When unstrained ZrTiSe4 (P2/m) is measured, the volume is 23.13 Å³/atom (diffraction). Within HSE06+D3(BJ), ZrTiSe4 (space group P2/m) (-1.5% biaxial strain in the (100) plane) is found to have a cell volume per atom of 21.5 Å^3/atom.